BaCu2Al3 (Cmcm), Au substituting for Cu, 1 in 8
functional: PBEsol
density of states within about 0.4 eV of the Fermi level: 0.289 states/eV per atom

AlRh3La2 (R-3m), neutral La antisite on the Al site (La_Al), 24-atom cell
functional: r2SCAN
density of states within about 0.4 eV of the Fermi level: 0.499 states/eV per atom

CoCr3Nb2 (R-3m), substitutional Cu impurity at the Co site (Cu_Co), 1 in 4
functional: r2SCAN
remark: doubtful: a missing or small moment may come from starting with too little spin, or none
substitution energy: 0.2 eV

Al3Ga4InAs8 (Pm)
functional: BEEF-vdW
computed widest gap near the Fermi level: 0.692 eV
computed gap between filled and empty levels: 0.692 eV

SnGeSi14C4 (Pm)
functional: HSE06
remark: doubtful: it includes the strain energy of another functional's geometry
formation energy: 0.3 eV per atom

ordered Si0.5Ge0.25Sn0.25 (I212121), neutral Si antisite on the Sn site (Si_Sn), 32-atom cell
functional: HSE06
computed widest gap near the Fermi level: 0.827 eV
computed gap between filled and empty levels: 0.827 eV

PtY2Si(001) surface (P21/m), 14.6 Å film
functional: HSE06
density of states within about 0.2 eV of the Fermi level: 0.213 states/eV per atom

Nb3CaO6 (Immm), substitutional Ta impurity at the Nb site (Ta_Nb) (6-fold site), 1 in 12
functional: r2SCAN+D3(BJ)-ATM
density of states within about 0.4 eV of the Fermi level: 0.324 states/eV per atom

scheelite-type BaWO4 (I41/a)
functional: LDA
remark: doubtful: it includes the strain energy of another functional's geometry
formation energy: -2.9 eV per atom
experiment: formation enthalpy -407.7 kcal/mol (298 K)

delafossite CuYO2 (R-3m), substitutional Nb impurity at the Cu site (Nb_Cu), 25% Nb
functional: HSE06
remark: doubtful: the cells may differ in a second way, such as a distortion that only some of them made, so their differences needn't come from the stated change
computed widest gap near the Fermi level: 0.388 eV
computed gap between filled and empty levels: 0.231 eV
largest spin moment on one atom: 1.422 μB
experiment: undoped CuYO2 (phase not stated): optical gap 3.5 eV

barium triselenide (BaSe3) (P21212), substitutional P impurity at the Se site (P_Se) (site 2 of 3), 1 in 24
functional: r2SCAN+D4
computed widest gap near the Fermi level: 0.615 eV
computed gap between filled and empty levels: 0.000 eV
experiment: undoped BaSe3 (P-421m): band gap 1.6 eV (powder, optical absorption edge)

HfPdSi (P21/m), (010) surface, 3.9 Å film
functional: rev-vdW-DF2
computed smallest direct gap: 0.211 eV

Bi4TeSeS (P21/m)
functional: rev-vdW-DF2
volume: 31 Å³ per atom

Ni9PtMn2 (Cmmm), neutral Pt antisite on the Ni site (Pt_Ni) (site 4 of 4), 24-atom cell, from the pure elements
functional: r2SCAN
formation energy: -0.2 eV

NbS2H (R3m)
functional: LDA
hole mass (harmonic mean over directions): 0.837 m_e
shear modulus (Hill average): 43.71 GPa
Young's modulus (Hill average): 107.1 GPa
elastic constant C11: 254.8 GPa
elastic constant C12: 81.15 GPa

Sc4AsSbBi2 (P2/m), substitutional Te impurity at the Sb site (Te_Sb), 1 in 4
functional: r2SCAN
lattice constant a: 7.152 Å
lattice constant b: 4.115 Å
lattice constant c: 7.189 Å
mean distance from the doped site to its 6 nearest neighbours: 2.945 Å
change in volume per atom: -0.007 %

Sc4O (Pm-3m), substitutional W impurity at the Sc site (W_Sc) (12-fold site), 1 in 32
functional: PBEsol
substitution energy: 0.3 eV

Au2RhSc (I-4m2)
functional: rev-vdW-DF2
density of states within about 0.4 eV of the Fermi level: 0.499 states/eV per atom

MgHfCuZn (F-43m)
functional: PBEsol
remark: without LO-TO splitting
highest zone-center phonon frequency: 271 cm⁻¹

Sc2Ge3S3Te3 (R3m)
functional: LDA
density of states within about 0.4 eV of the Fermi level: 0.292 states/eV per atom

CuNi3(11-20) surface (R-3m), 6.2 Å film
functional: r2SCAN
work function: 4.5 eV

CuAu8Ge2 (C2/m), neutral N interstitial defect (N_i), 33-atom cell, from the pure elements
functional: r2SCAN+SOC
remark: doubtful: it includes the strain energy of another functional's geometry
formation energy: 2.0 eV

SrCaCu4O6 (Pmm2)
functional: SevenNet-0 (machine-learned potential)
bulk modulus: 75 GPa

MoNbSe3Te (Imm2)
functional: rev-vdW-DF2
formation energy: -0.7 eV per atom